Simulation summary

- NiAl (C2/m), +1% biaxial strain in the (010) plane: LDA volume 11.9 Å³/atom; vs measured: unstrained NiAl (Pm-3m): volume 11.96 Å³/atom (diffraction)
- cubic HfSiO<sub>4</sub> (F-43m, #216): PET-MAD-S 1.6+D3(BJ) (machine-learned potential) bulk modulus 110 GPa